Computed values

YGaN2 (#115), biaxially strained by +0.75% in the (110) plane; DFT-PBEsol; conduction-band effective mass: 0.22 m₀
AlB2P2As (#119); DFT-PBEsol (remark: doubtful); conduction-band effective mass: 0.38 m₀
MgGeN2 (R3m); DFT (LDA) (remark: doubtful: the gap is so narrow that the bands may be inverted); conduction-band effective mass: 0.12 m₀
carbon (#227), under biaxial strain of +1.6% in the (001) plane, other dimensions fixed; DFT-PBE; conduction-band effective mass: 0.40 m₀ [experiment: unstrained C (diamond, Fd-3m): electron mass = 0.386 m_e (single crystal, conductivity, time-resolved cyclotron resonance)]
antifluorite disodium selenide (#225), at 2 GPa; DFT-PBE; conduction-band effective mass: 0.24 m₀
zinc blende aluminium arsenide, ε = -3.6% along [110], all other strain components zero; DFT (LDA) (remark: doubtful); conduction-band effective mass: 0.31 m₀ [experiment: unstrained AlAs (F-43m): electron mass = 0.71 m_e (density-of-states, X minimum)]
BaMg2Sb2 (#164), at 1.5 GPa; DFT-PBEsol; conduction-band effective mass: 0.31 m₀
rubidium iodide (#221), at the lattice parameters of CsI; DFT-r2SCAN; conduction-band effective mass: 0.32 m₀ [experiment: unstrained RbI (Fm-3m): electron mass = 0.365 mₑ (the bare band mass, the polaron's being 0.72)]
HfNiGe (F-43m); vdW-DF-cx; conduction-band effective mass: 0.63 m₀
rock salt magnesium monoxide; LAK; conduction-band effective mass: 0.37 m₀
antifluorite dilithium sulfide (#225), biaxially strained by -2.4% in the (111) plane; DFT-PBEsol; conduction-band effective mass: 0.39 m₀
Al3P2As (#44); DFT-PBEsol (remark: doubtful); conduction-band effective mass: 0.31 m₀